ordered Ga0.5Al0.5P0.75Sb0.25 in C2, at 3 GPa / DFT-HSE06 / theoretical band gap Eg 1.68 eV
ZrRhBi in F-43m, +1% biaxial strain in the (001) plane / DFT-r2SCAN / ΔE vs. the undeformed cell 2.997 meV atom⁻¹ / average in-plane stress (σxx + σyy)/2 (tensile > 0) 2.171 GPa
ordered Mg0.25Cd0.75Te in Amm2 / PET-OMat-S (machine-learned potential) / direction-averaged lattice contribution to the thermal conductivity at 300 K 4.505 W/(m K) / average κL at 300 K (isotopically pure) 4.573 W/(m K)
Sn2Cu in Fm-3m, on the lattice of IrSn2 / DFT-PBEsol (remark: doubtful) / electronic DOS in a window of about ±0.2 eV centered on the Fermi energy 0.486 states/eV per atom / mean magnitude of the group velocity on the Fermi surface 10.83 10⁵ m/s
ZrPtS3Te in P3m1 / r²SCAN+rVV10+SOC / atomic volume 23.0 A^3/atom
IrRuZrSc in F-43m / r²SCAN+SOC / electronic DOS in a window of about ±0.2 eV centered on the Fermi energy 0.243 states/eV per atom
HfZrCo4 in F-43m / DFT (LDA) / lowest zone-centre optic mode frequency (negative when imaginary) 103.9 cm^-1
ZrMo2N3 in P4/mmm / r²SCAN+rVV10 / atomic volume 10.7 A^3/atom
ZrS2 in P63mc, -4.5% biaxial strain in the (0001) plane / MACE-MPA-0+D3(BJ) (machine-learned potential) (remark: without LO-TO splitting) / highest Γ-point phonon frequency 348 cm^-1; vs expt.: unstrained ZrS2 (1T trigonal (phase I), P-3m1): highest zone-centre phonon = 332.7 cm⁻¹ (powder, Raman scattering)
Tl2ZrCl4I2 in C2/m / WC (remark: doubtful: it includes the strain energy of another functional's geometry) / E_form -1.33 eV/atom
BaHfRuAs2 in I-4m2, on the lattice of BaTaRuAs2 / mBEEF / electronic DOS in a window of about ±0.2 eV centered on the Fermi energy 0.470 states/eV per atom
ZnPdPtZr in Imm2 / MS-B86bl / E_form -0.80 eV/atom
rock-salt SrSe / PET-OMAD-S (machine-learned potential) / ν (Hill average) 0.229 / longitudinal wave velocity of the polycrystalline aggregate 4.046 km s⁻¹ / transverse sound velocity vt of the polycrystalline aggregate 2.398 km s⁻¹ / Debye temperature (elastic) 255.2 K
CuTi5 in Cmmm / PET-OMat-S (machine-learned potential) / Voigt–Reuss–Hill shear modulus 22.46 GPa / isotropic Young's modulus in the Voigt–Reuss–Hill (VRH) scheme 62.82 GPa / ν (Hill average) 0.399 / longitudinal wave velocity of the polycrystalline aggregate 5.078 km s⁻¹ / transverse sound velocity vt of the polycrystalline aggregate 2.086 km s⁻¹ / Debye temperature (elastic) 277.6 K
TiAuCuZn in F-43m / HSEsol / electronic DOS in a window of about ±0.2 eV centered on the Fermi energy 0.299 states/eV per atom / mean magnitude of the group velocity on the Fermi surface 5.094 10⁵ m/s
ordered WS0.75Se1.25 in P3m1, +2.4% biaxial strain in the (0001) plane, other dimensions held / r²SCAN+D3(BJ) / average nearest-neighbor distance ⟨dNN⟩ 2.487 angstrom / min. Se–1NN distance 2.534 angstrom / maximum first-shell Se–neighbour separation r_max 2.542 angstrom